Computed values

Task: estimate the SevenNet-l3i5 (machine-learned potential) result for ordered Ga1.5Al0.5O3 [Cm] (-1.5% biaxial strain in the (001) plane, other dimensions held).
Answer: E(ε) − E(0) 5.723 meV/atom and ⟨σ∥⟩ (tension positive) -5.932 GPa

Q: What does DFT (r2SCAN) give for Al3As2Sb [P3m1]?
A: The volume per atom is 25.0 Å³ per atom.

Q: What does PBE0@PBE give for Zr2HfO6 [C2] (-1.2% uniaxial strain along [100])?
A: The computed lowest direct band-gap energy E_dir is 6.939 eV.

Task: estimate the rev-vdW-DF2 result for SnReS2Se2 [P2/m].
Answer: density 6.777 g cm⁻³, ⟨dNN⟩ 2.478 angstrom, unit-cell edge length a 5.677 angstrom, b lattice parameter 3.319 angstrom, lattice constant c 6.885 angstrom and β (conventional cell) 95.45 °

Task: estimate the PBE+D3 result for Ga3P2Sb [P3m1].
Answer: heat of formation -0.28 eV/atom

Q: What does DFT (PBE) give for rock salt PbSe [Fm-3m] (remark: without LO-TO splitting)?
A: The maximum zone-center phonon frequency (no LO-TO splitting) is 33 1/cm.
When it is measured, the zone-centre TO phonon is 44 cm⁻¹ (300 K).

Task: estimate the TPSS result for ZnGeN2 [P3m1].
Answer: volume per atom 11.8 Å³ per atom
In experiments on ZnGeN2 (Pna21), the volume is 11.40 Å³/atom (diffraction).

Q: What does DFT (PBE) give for Bi2LaLi [P4/nmm] (-0.75% uniaxial strain along [110]) (remark: doubtful)?
A: The electronic DOS in a window of about ±0.2 eV centered on the Fermi energy is 0.317 states/eV per atom.

Q: What does SCAN give for a 2D slab of SnSSe (+2% biaxial strain in its plane) (remark: doubtful)?
A: The CBM depth below vacuum is 5.51 eV.

Q: What does PBE+D3(BJ) give for Bi3SbSeTe5 [Pm]?
A: The minimum distance from Te to its nearest neighbors is 2.995 angstrom and the longest Te–X distance (X = first-shell neighbor) is 3.294 angstrom.

Q: What does r2SCAN0 give for ordered Sc0.25Al0.75N [Pm-3m] (+1% uniaxial strain along [110])?
A: The computed lowest direct band-gap energy E_dir is 4.460 eV.

Q: What does DFT (r2SCAN) give for BiSnSbSe4 [R3m] (-1% uniaxial strain along [0001])?
A: The average lateral strain is 0.307 %.